Calculated properties

* YSc₂InN₄ [Pmm2], +2% biaxial strain in the (001) plane: HSE06 theoretical minimum direct band gap 1.804 eV
* HfZr₂S₃Se₃ [P3m1], -4.5% uniaxial strain along [11-20], other dimensions held: rev-vdW-DF2 theoretical band-gap energy 0.00 eV
* Bi2FeAlO6 [P4/mmm]: optB86b-vdW DOS within ~0.2 eV of EF 0.308 states/eV per atom, spin polarization near the Fermi level -58.87 %
* Mg₂GeSiN₄ [Pc]: HSE06@PBE theoretical minimum direct band gap 5.024 eV
* SrBiTe₂F, two-dimensional crystal: LAK conduction band minimum below the vacuum level 4.59 eV
* Zn2LaTaN4 [I-4m2]: WC theoretical band-gap energy 0.00 eV
* CuPt-ordered InGaP₂ [R3m], -2% biaxial strain in the (0001) plane: LDA (VWN) theoretical minimum direct band gap 0.421 eV [experiment: unstrained Ga0.5In0.5P (CuPt-ordered, R3m): band gap 1.85 eV (298 K, ordered alloy, smallest gap observed)]
* Cs2Au2I3Cl3 [Fmm2], -1.2% uniaxial strain along [001]: PBE0@PBE theoretical band-gap energy 2.12 eV
* CdZnSSe [R3m]: PBE theoretical band-gap energy 1.05 eV [experiment: Cd0.5Zn0.5S0.5Se0.5 (wurtzite, P63mc): band gap 2.45 eV (film, 300 K, optical transmission)]
* AgPbAs [P4₂/mmc]: PBEsol crystal density 7.886 g/cc, mean nearest-neighbour distance 2.622 Å, a 4.877 Å, unit cell dimension c 6.905 Å, Ag-site bond length averaged over the 2 nearest neighbours 2.438 Å
* Zr₃Al [Pm3̄n]: PBEsol V/N 20.6 A^3/atom [experiment: Zr3Al (Pm-3m): volume 21.18 Å³/atom (diffraction)]
* CdMnS₂ [P3m1]: PBE (remark: not the ground state) wavenumber of the lowest-lying optical phonon at the Brillouin zone centre (negative if imaginary) 50.96 1/cm